Calculated properties

Within r²SCAN, tetragonal Co2Pt (space group I4/mmm, No. 139) is found to have a density of 13.66 g/cm³, a cohesive energy of 5.09 eV/atom and a states at Fermi level of 0.91 per eV per atom.
Within DD-r²SCANH with spin-orbit coupling, trigonal B4F25Mg2Sb3 (space group P3, No. 143) is found to have an excess of the least direct gap over the band gap by DD-r2SCANH of 0.07 eV.
tetragonal MoO4S2 (space group P4/nmm, No. 129) was studied in r²SCAN+U, where its bulk modulus equals 93 GPa.
hexagonal Ba3Nb6O26Si4 (space group P-62m, No. 189) was studied in HSE, where its calculated band gap equals 3.87 eV.
trigonal Cu2P2Th (space group P-3m1, No. 164) was studied in LAK, where its volume equals 18.8 Å³/atom. As measured, it has a volume of 18.18 Å³/atom (diffraction).
Within r²SCAN, La4BiO4I (space group Cmmm) is found to have a volume of 23.1 Å³/atom.
Within r²SCAN, trigonal AlN5Ti4 (space group P3m1, No. 156) is found to have a formation energy of -1.85 eV/atom.
Within HSE06, with r²SCAN's spin-orbit correction, orthorhombic Bi2MoO6 (space group Aea2, No. 41) is found to have a calculated band gap in the photodiode of 3.49 eV.
Within GGA-PBEsol, tetragonal Au8Ca3La3LiMg6Te6 (space group P4/nmm, No. 129) is found to have a shear modulus of 26 GPa and a Young's modulus of 67 GPa.
Cs2Pd3PtSe6 (space group R-3m) was studied in r²SCAN, where its calculated band gap equals 1.44 eV.
tetragonal GeO4Ti (space group I41md, No. 109) was studied in HSE, where its formation energy equals -2.40 eV/atom.
orthorhombic Ag2NaS3SeTa (space group Pmn21, No. 31) was studied in HSE, where its highest vibration at Γ, without the longitudinal shift, in HSE06 equals 430 cm⁻¹, its strength of the strongest infrared line in HSE06 equals 601 km/mol per formula unit, its strength per volume of all the infrared lines in HSE06 equals 9.64 km/mol per Å³, its share of the strongest infrared line in the strength of all, in HSE06 equals 30 % and its frequency of the strongest infrared line in HSE06 equals 405 cm⁻¹.
The (010) surface of Cs2Rb8Cr11Te16 (space group Cm) was studied in r²SCAN, where its ionization energy equals 3.04 eV.
Within r²SCAN, CeCmO4 (space group I41/amd) is found to have a volume of 13.2 Å³/atom.
hexagonal Cd2O8Pb3 (space group P63mc, No. 186) (temperature: 900, bands: hse06, carriers: electrons, doping: 19) was studied in AMSET without the carriers' screening of phonons (r²SCAN's bands fitted to HSE06's, with spin-orbit coupling), where its mobility of electrons at 900 K by AMSET equals 32 cm²/(V s), its mobility of electrons at 900 K by AMSET along the second-best axis equals 34 cm²/(V s), its share of polar phonons in the pure crystal's scattering of electrons at 900 K equals 99 %, its rate at which polar phonons scatter electrons in the pure crystal at 900 K equals 238.6 per ps, its mobility with 10¹⁹ electrons per cm³ at 900 K by AMSET equals 29 cm²/(V s) and its conductivity with 10¹⁹ electrons per cm³ at 900 K by AMSET equals 46 S/cm.
Within r²SCAN, hexagonal Bi2GaRh3 (space group P-62m, No. 189) is found to have a formation energy of -0.14 eV/atom.